Computed values

AuI4O12Rb in C2 / PBEsol / cell volume per atom: 16.0 Å³ per atom; vs observed: volume = 16.34 Å³/atom (293 K, diffraction)
lanthanum yttrium oxide in R-3, at a pressure of 3 GPa / PET-OMat-S (machine-learned potential) / cell volume per atom: 15.8 Å³ per atom
Ca8Cu in Fm-3m / HSE06 / calculated bandgap energy: 0.00 eV
PdTa in P4/mmm / PBEsol / cell volume per atom: 15.8 Å³ per atom
CaCuAs in I41md / LDA / mean density of states in a window of roughly ±0.2 eV centred on EF: 0.302 states/eV per atom
Fe9Hf2Sc in R-3m / OFR2 / mean density of states in a window of roughly ±0.4 eV centred on EF: 0.855 states/eV per atom / spin polarization P close to the Fermi level: 3.02 % / maximum site-projected spin moment: 2.128 μ_B
C18H22N2O4 in P-1 / SevenNet-0+D3(BJ) (machine-learned potential) / formation enthalpy: -0.34 eV/atom
strontium orthovanadate in C2, (001)-plane biaxial strain: +1.6% / PBEsol / first-shell V bond distance (max.): 1.723 angstrom / perpendicular strain ε⊥ along the (001) normal: -1.011 %
Bi4P2Se3 in P-3m1, lattice fixed to that of Bi4As2Se3 / HSE06+D3 / calculated lowest direct bandgap: 0.827 eV
Bi2SnZr6 in P-62m / r2SCAN+SOC / cell volume per atom: 23.7 Å³ per atom
infinite-layer SrCuO2 in P4/mmm, +0.75% uniaxial strain along [001] / CHGNet 0.3.0 (machine-learned potential) / cell volume per atom: 13.6 Å³ per atom
Ca3OTe2 in P-3m1 / HSE06 / calculated density: 4.285 g/cm3 / average distance from each atom to its closest neighbor: 2.882 angstrom / cell length a: 4.103 angstrom / lattice constant c: 10.40 angstrom / ⟨dNN⟩ (O site, 6-fold coordination): 2.682 angstrom
Ir4ZnGa3 in R-3m / PET-OMat-S (machine-learned potential) / min. optical phonon freq. at Γ (imag. as negative): 90.89 1/cm
AlO3Si in P-31m, (0001)-plane biaxial strain: +0.5% / GLLB-SC / electron effective mass: 2.37 mₑ
NbSeS in P3m1 / LDA / mean density of states in a window of roughly ±0.4 eV centred on EF: 0.546 states/eV per atom
Pb3SSeTe in Imm2 / PET-OMAD-S (machine-learned potential) (remark: without LO-TO splitting) / highest Γ-point phonon frequency: 171 1/cm
HfMo5 in Cmmm, lattice fixed to that of VMo5 / r2SCAN+rVV10 / mean density of states in a window of roughly ±0.2 eV centred on EF: 0.417 states/eV per atom
ordered MgBeS1.5Te0.5 in Pmmm / PET-OMat-S (machine-learned potential) / min. optical phonon freq. at Γ (imag. as negative): -375.4 1/cm
dizirconium silicide in P-62m / LAK (remark: doubtful: it includes the strain energy of another functional's geometry) / formation enthalpy: -0.73 eV/atom; vs observed: Zr2Si (CuAl2 type, I4/mcm): formation enthalpy = -50 kcal/mol, or -0.723 eV/atom (298 K)
CH7F5N6O2S in P-1, at a pressure of 1 GPa / CHGNet 0.3.0+D3(BJ) (machine-learned potential) (remark: doubtful: it relaxed to a cell whose proportions differ from the given one's by over 8%; without LO-TO splitting) / highest Γ-point phonon frequency: 3538 1/cm
LuZr8 in P6/mmm / PBEsol (remark: without LO-TO splitting) / highest Γ-point phonon frequency: 190 1/cm
Co4Ge4V3 in Immm / PET-OMat-S (machine-learned potential) / bulk elastic modulus: 166 GPa
La3MnAlS7 in P63, no spin / vdW-DF / calculated bandgap energy: 0.00 eV
zinc-blende mercury sulfide, -1.2% uniaxial strain parallel to [111] / sX-LDA / calculated lowest direct bandgap: 0.194 eV / elastic strain energy: 0.910 meV/atom / σ_uniaxial (tensile > 0): -0.883 GPa; vs observed: HgS (F-43m): optical gap = 0.54 eV (film, absorption edge from transmission and reflection)